Calculated properties

Formula; Symmetry; Case; lab value; Functional; Remark; Result
W2MoSi6; Fmmm, #69; (001) surface, 20.4 Å slab; -; PBEsol; -; density of states within about 0.2 eV of the Fermi level 0.305 states/eV per atom
NiB; Cmcm, #63; (001) surface, 10.4 Å slab; -; r2SCAN+rVV10; -; density of states within about 0.2 eV of the Fermi level 0.287 states/eV per atom
In3P2As; I4/mmm; (100) surface, 7.8 Å film; -; PBEsol; doubtful; density of states within about 0.2 eV of the Fermi level 0.390 states/eV per atom
YCl; R-3m, #166; nanosheet, number of layers: 1; -; LDA; -; density of states within about 0.2 eV of the Fermi level 1.499 states/eV per atom
Co2PdNi; Pmmm, #47; (110) surface, 8.3 Å slab; -; PBE; -; "density of states within about 0.2 eV of the Fermi level 1.190 states/eV per atom; spin polarisation near the Fermi level -77.00 %; largest spin moment on one atom 1.866 μB"
moncheite (PtTe2); -; (10-10) surface, 10.5 Å slab; -; PBEsol; -; density of states within about 0.2 eV of the Fermi level 0.336 states/eV per atom
TiGeSi; -; (001) film, about 9 Å thick (on the ordered crystal's own axes), with Pd for the outermost Ge; -; vdW-DF-cx; -; density of states within about 0.2 eV of the Fermi level 0.642 states/eV per atom
B2 NiAl; -; -; -; PBE; -; density of states within about 0.2 eV of the Fermi level 0.426 states/eV per atom
Sc2BC2; I4/mmm, #139; -; -; PBE; -; density of states within about 0.2 eV of the Fermi level 0.378 states/eV per atom
ScTaC2; R-3m, #166; (11-20) surface, 6.3 Å slab; -; PBE; -; density of states within about 0.2 eV of the Fermi level 0.189 states/eV per atom
Nb; Im-3m, #229; (110) surface, 13.8 Å slab; -; PBE; -; density of states within about 0.2 eV of the Fermi level 1.338 states/eV per atom
NbSnS4; P2/m; sheet, 1 layer; -; rev-vdW-DF2; -; density of states within about 0.2 eV of the Fermi level 0.470 states/eV per atom
PdBiSb; P-1, #2; (001) surface, 19.0 Å slab; -; PBE; -; density of states within about 0.2 eV of the Fermi level 0.516 states/eV per atom
ZrNbN2; P-6m2, #187; -; -; AM05; -; "density of states within about 0.2 eV of the Fermi level 0.375 states/eV per atom; mean Fermi velocity 4.392 10⁵ m/s"
ScCuSi; -; (10-10) film, about 11 Å thick (on the ordered crystal's own axes), with Li for the outermost Sc; -; r2SCAN+D3(BJ); -; density of states within about 0.2 eV of the Fermi level 0.446 states/eV per atom
rock salt MnO; -; (001) surface, 8.9 Å slab; -; PBE; not the ground state; "density of states within about 0.2 eV of the Fermi level 0.300 states/eV per atom; spin polarisation near the Fermi level 23.74 %; largest spin moment on one atom 4.393 μB"
Ta3CN2; Amm2; (010) surface, 9.2 Å film; -; PBEsol; -; density of states within about 0.2 eV of the Fermi level 0.494 states/eV per atom
HfTiVN3; Imm2, #44; (010) surface, 8.7 Å slab; -; optB88-vdW; -; "density of states within about 0.2 eV of the Fermi level 0.568 states/eV per atom; spin polarisation near the Fermi level 11.81 %"
C54-TiSi2; -; (001) surface, 12.8 Å slab; -; r2SCAN; -; density of states within about 0.2 eV of the Fermi level 0.552 states/eV per atom
FeCo2; P-3m1; (0001) surface, 12.3 Å film; -; PBEsol; -; "density of states within about 0.2 eV of the Fermi level 1.277 states/eV per atom; spin polarisation near the Fermi level -73.80 %; largest spin moment on one atom 2.561 μB"
V2Mn; P-3m1, #164; (0001) surface, 10.4 Å slab; -; LDA; doubtful; density of states within about 0.2 eV of the Fermi level 1.037 states/eV per atom
TiSSe; P3m1, #156; nanosheet, N = 4 layers; -; LDA; -; density of states within about 0.2 eV of the Fermi level 0.257 states/eV per atom
Ni3AgZn4; Cmmm, #65; (010) surface, 18.0 Å slab; -; PBE; -; density of states within about 0.2 eV of the Fermi level 0.423 states/eV per atom
ZrTe2; P-3m1, #164; -; -; r2SCAN; -; "density of states within about 0.2 eV of the Fermi level 0.274 states/eV per atom; mean Fermi velocity 5.133 10⁵ m/s"
marcasite FeTe2; -; (010) surface, 12.3 Å slab; -; r2SCAN; doubtful; density of states within about 0.2 eV of the Fermi level 0.399 states/eV per atom
MoGeSi; I4mm; (100) surface, 4.9 Å film; -; PBE; -; density of states within about 0.2 eV of the Fermi level 0.933 states/eV per atom
WMo2; Fmmm; (010) surface, 11.1 Å film; -; rev-vdW-DF2; -; density of states within about 0.2 eV of the Fermi level 0.771 states/eV per atom
MgMnGe; P4/nmm, #129; -; ordered moment 2.9 μB (powder, for Mn, 2 K, neutron diffraction); PBE; -; "density of states within about 0.2 eV of the Fermi level 0.529 states/eV per atom; spin polarisation near the Fermi level -27.02 %; largest spin moment on one atom 2.083 μB"
Cu; -; (001) surface slab, slab thickness of about 11 Å; -; PBE; doubtful; density of states within about 0.2 eV of the Fermi level 0.289 states/eV per atom
TiNb4AlC2; P-6m2; (11-20) surface, 4.6 Å film; -; PBEsol; -; density of states within about 0.2 eV of the Fermi level 0.844 states/eV per atom
hcp Rh; P63/mmc; (0001) surface, 8.7 Å film; -; PBEsol; -; density of states within about 0.2 eV of the Fermi level 1.968 states/eV per atom
TiW4; C2/m, #12; (110) surface, 8.4 Å slab; -; PW91; -; density of states within about 0.2 eV of the Fermi level 0.855 states/eV per atom